DFT results

[TASK] SrPd5Ge2 in Immm, at 3 GPa: average DOS within approximately ±0.2 eV of the Fermi level = 0.371 states/eV per atom
[r2SCAN] WCo5 in Cmmm, orthorhombic: average DOS within approximately ±0.2 eV of the Fermi level = 0.867 states/eV per atom, spin polarization near the Fermi level = -41.73 %, Voigt–Reuss–Hill shear modulus = 113.2 GPa, Young's modulus E in the Hill approximation = 292.5 GPa, maximum spin magnetic moment on a single atom = 1.689 μB, ν_VRH = 0.292
[LDA] Hf4Mo in R-3m, on the lattice of Ta4Mo: average DOS within approximately ±0.2 eV of the Fermi level = 0.927 states/eV per atom
[LDA] L10 NiFe in P4/mmm, +2.25% uniaxial strain along [110]: average DOS within approximately ±0.2 eV of the Fermi level = 0.813 states/eV per atom, Fermi-surface average of vF = 3.672 10⁵ m/s, spin polarization near the Fermi level = -1.62 %, maximum spin magnetic moment on a single atom = 2.296 μB, strain energy = 2.451 meV per atom, applied uniaxial stress (σ > 0 for tension) = 3.575 GPa; vs observed: unstrained NiFe (alloy, Fm-3m): ordered moment 2.6 μB (for Fe, neutron diffuse scattering)
[HSE06] CoPdS2 in P-6m2, hexagonal: average DOS within approximately ±0.2 eV of the Fermi level = 0.485 states/eV per atom, Fermi-surface average of vF = 4.256 10⁵ m/s
[PBEsol] Ag4CuNiSn2 in Pm, monoclinic, under uniaxial strain of +1% in the [100] direction: average DOS within approximately ±0.2 eV of the Fermi level = 0.361 states/eV per atom
[MS-B86bl] Lu4ScCd5 in P4/mmm, tetragonal: average DOS within approximately ±0.2 eV of the Fermi level = 0.709 states/eV per atom
[LDA] Hf3GaC in Pm-3m, cubic: average DOS within approximately ±0.2 eV of the Fermi level = 0.441 states/eV per atom, Voigt–Reuss–Hill shear modulus = 82.96 GPa, Young's modulus E in the Hill approximation = 213.9 GPa, C11 = 337.7 GPa, C12 = 84.51 GPa, C44 = 62.13 GPa
[AM05] BaMg2LaMn in P4/mmm: average DOS within approximately ±0.2 eV of the Fermi level = 1.102 states/eV per atom, spin polarization near the Fermi level = -34.95 %, maximum spin magnetic moment on a single atom = 1.895 μB
[PBEsol] Zr4CrN5 in R-3m, rhombohedral, under uniaxial strain of +3.6% in the [0001] direction, other dimensions fixed (remark: doubtful): average DOS within approximately ±0.2 eV of the Fermi level = 0.308 states/eV per atom, maximum spin magnetic moment on a single atom = 2.207 μB, strain energy = 17.66 meV per atom
[MN15-L] ZrTa2Fe3 in P4/mmm, tetragonal, (001) in-plane biaxial strain of +2.4%: average DOS within approximately ±0.2 eV of the Fermi level = 0.689 states/eV per atom, spin polarization near the Fermi level = 13.81 %, maximum spin magnetic moment on a single atom = 2.548 μB
[PBEsol] La4Al2O in I4/mmm, tetragonal, same cell size and shape as La4In2O: average DOS within approximately ±0.2 eV of the Fermi level = 0.965 states/eV per atom, Voigt–Reuss–Hill shear modulus = 18.30 GPa, Young's modulus E in the Hill approximation = 48.57 GPa, C11 = 98.53 GPa, C12 = 30.58 GPa, C13 = 31.71 GPa
[r2SCAN-L] BaCa2Sn in Cmcm, orthorhombic: average DOS within approximately ±0.2 eV of the Fermi level = 0.409 states/eV per atom
[HSE06] PdNb2Te6 in C2/m, monoclinic, under uniaxial strain of -4.5% in the [010] direction, other dimensions fixed: average DOS within approximately ±0.2 eV of the Fermi level = 0.158 states/eV per atom
[optPBE-vdW] Sn4C3O in Cmmm, orthorhombic: average DOS within approximately ±0.2 eV of the Fermi level = 0.198 states/eV per atom
[r2SCAN] TiCu5 in F-43m, cubic, under uniaxial strain of +1% in the [110] direction: average DOS within approximately ±0.2 eV of the Fermi level = 0.668 states/eV per atom, strain energy = 0.748 meV per atom, applied uniaxial stress (σ > 0 for tension) = 1.865 GPa
[PBEsol] Sc2Te in P63mc, hexagonal: average DOS within approximately ±0.2 eV of the Fermi level = 1.369 states/eV per atom
[PBEsol] Ir3Au in I4/mmm, tetragonal: average DOS within approximately ±0.2 eV of the Fermi level = 1.082 states/eV per atom
[PBEsol] W5Mo4 in I4/mmm, tetragonal: average DOS within approximately ±0.2 eV of the Fermi level = 0.515 states/eV per atom
[SCAN] ZrTa3Si2 in Fmm2, orthorhombic: average DOS within approximately ±0.2 eV of the Fermi level = 0.567 states/eV per atom
[BEEF-vdW] Zr4ZnSnC2 in P-6m2: average DOS within approximately ±0.2 eV of the Fermi level = 0.596 states/eV per atom
[r2SCAN] Au4Ga3Bi3 in P3m1, trigonal, (0001) in-plane biaxial strain of +1%: average DOS within approximately ±0.2 eV of the Fermi level = 0.379 states/eV per atom, strain energy = 1.419 meV per atom, average in-plane stress (σxx + σyy)/2 (tensile > 0) = 0.894 GPa
[BEEF-vdW] RhNiCuIn2 in P3m1, trigonal, at 3 gigapascals: average DOS within approximately ±0.2 eV of the Fermi level = 0.544 states/eV per atom
[LDA] barium manganese arsenide in I4/mmm, tetragonal: average DOS within approximately ±0.2 eV of the Fermi level = 0.366 states/eV per atom, maximum spin magnetic moment on a single atom = 2.982 μB; vs observed: ordered moment 3.9 μB (ThCr2Si2 type, for Mn)
[r2SCAN+rVV10] SnNS3 in R-3, -3.6% uniaxial strain along [11-20]: average DOS within approximately ±0.2 eV of the Fermi level = 0.215 states/eV per atom, strain energy = 1.787 meV per atom, applied uniaxial stress (σ > 0 for tension) = -0.901 GPa
[r2SCAN] CoNiAg in P3m1, trigonal: average DOS within approximately ±0.2 eV of the Fermi level = 1.010 states/eV per atom, Fermi-surface average of vF = 3.072 10⁵ m/s, spin polarization near the Fermi level = -72.86 %, maximum spin magnetic moment on a single atom = 1.968 μB
[SG4] NbWRuCu5 in Pmm2, orthorhombic (remark: doubtful: the average over energy may be far from the value at the Fermi level itself, and can even change the other way): average DOS within approximately ±0.2 eV of the Fermi level = 1.016 states/eV per atom
[r2SCAN] Sr2Pd3ZnGe4 in P-4m2, tetragonal: average DOS within approximately ±0.2 eV of the Fermi level = 0.420 states/eV per atom
[r2SCAN] ordered TaW0.8Mo0.2 in P4/mmm, tetragonal: average DOS within approximately ±0.2 eV of the Fermi level = 0.696 states/eV per atom, Voigt–Reuss–Hill shear modulus = 67.34 GPa, Young's modulus E in the Hill approximation = 185.6 GPa, C11 = 365.9 GPa, C12 = 197.8 GPa, C13 = 198.7 GPa
[LDA] rock salt zinc sulfide in Fm-3m, cubic, initial symmetry R-3m: average DOS within approximately ±0.2 eV of the Fermi level = 0.255 states/eV per atom, Fermi-surface average of vF = 3.924 10⁵ m/s, energy relative to wurtzite = 276.8 meV per atom
[r2SCAN+rVV10] Sn2NbSe3Te3 in P3m1, trigonal: average DOS within approximately ±0.2 eV of the Fermi level = 0.464 states/eV per atom
[r2SCAN] NbMnCoPt in Pmmm, orthorhombic: average DOS within approximately ±0.2 eV of the Fermi level = 0.587 states/eV per atom, Fermi-surface average of vF = 3.547 10⁵ m/s, spin polarization near the Fermi level = -88.21 %, maximum spin magnetic moment on a single atom = 3.191 μB